Simulation summary

r²SCAN+rVV10 run on SrBi2SnS6 (No. 146) finished: DOS effective mass md* of the conduction band = 4.2 m0, effective conduction band density of states (300 K) = 2.1e+20 cm⁻³, spacing of the two lowest CBs = 0.80 eV, hole mass = 0.74 m0, density-of-states mass md* for holes = 0.73 m0, effective density of states in the valence band at room temperature = 1.6e+19 cm⁻³
HSE06 hybrid DFT run on Na2UO3(TeO3) (R3) finished: calculated minimum direct energy gap = 2.44 eV, calculated SOC-corrected band gap = 2.18 eV, calculated direct gap Eg,dir with spin-orbit coupling included = 2.29 eV
r²SCAN+rVV10 run on ZrBr2Cl6 (No. 15) finished: ΔEf = -1.22 eV/atom
r²SCAN+rVV10 run on CrSnTe3 (No. 11) finished: Cr 3d electron count per atom (filled states) = 4.8, EF-referenced center of mass of the occupied Cr 3d partial DOS = -2.02 eV, Sn 5s electron count per atom (filled states) = 1.7, EF-referenced center of mass of the occupied Sn 5s partial DOS = -6.62 eV, Sn 5p electron count per atom (filled states) = 2.2, Te 5s electron count per atom (filled states) = 1.8
GW (G0W0 from r²SCAN) run on wolframite-type magnesium molybdate finished: calculated minimum direct energy gap = 4.35 eV, QP weight at the VBM = 0.74, quasiparticle renormalization factor Z at the CBM = 0.78, calculated SOC-corrected band gap = 4.35 eV, calculated direct gap Eg,dir with spin-orbit coupling included = 4.35 eV; vs measured: MgMoO4 (C2/m): band gap 4.97 eV (single crystal, optical absorption edge), optical gap 4.97 eV (the energy at which the edge's Urbach tails converge, from 100 to 500 K, by optical absorption, on a single crystal)
r²SCAN+rVV10 run on C15H17ClCuN2O2 (No. 2) finished: C 2p electron count per atom (filled states) = 2.8, barycentre of the filled part of the C 2p band referenced to the valence band edge Ev = -5.41 eV, O 2p electron count per atom (filled states) = 4.6, barycentre of the filled part of the O 2p band referenced to the valence band edge Ev = -3.99 eV, Cl 3p electron count per atom (filled states) = 5.7, barycentre of the filled part of the Cl 3p band referenced to the valence band edge Ev = -1.96 eV
r2SCAN meta-GGA run on La2Pd6Ge (No. 166) finished: Ge 4s electron count per atom (filled states) = 1.3, EF-referenced center of mass of the occupied Ge 4s partial DOS = -9.62 eV, Ge 4p electron count per atom (filled states) = 2.8, EF-referenced center of mass of the occupied Ge 4p partial DOS = -3.64 eV
r2SCAN meta-GGA run on Mg9Ni4In11 (No. 65) finished: mean Bader effective charge QB of Mg = 1.49 e, mean Bader effective charge QB of Ni = -0.84 e, mean Bader effective charge QB of In = -0.91 e